Formula; Symmetry; Method; Volume [Å³/atom]; experiment
CdInSbTe; R3m, No. 160; r2SCAN+rVV10; 35; -
FeNi4 intermetallic; I4/m, No. 87; r2SCAN meta-GGA; 11; -
palladium gallium silicide Pd4GaSi; Pnma, No. 62; r2SCAN meta-GGA; 15; -
bismuth scandium sulfide BiSc6S4; P6_3/mmc, No. 194; r2SCAN+rVV10; 20; -
AgZn2Al; Pmm2; r2SCAN meta-GGA; 15; -
Cu2InGaTe2Se2; C2, No. 5; r2SCAN+rVV10; 26; -
La2Ni2Si2C; C2/m; r2SCAN meta-GGA; 18; -
monoclinic K2AgF4; -; r2SCAN meta-GGA; 18; K2AgF4 (Cmce): volume 17.95 Å³/atom (200 K, diffraction)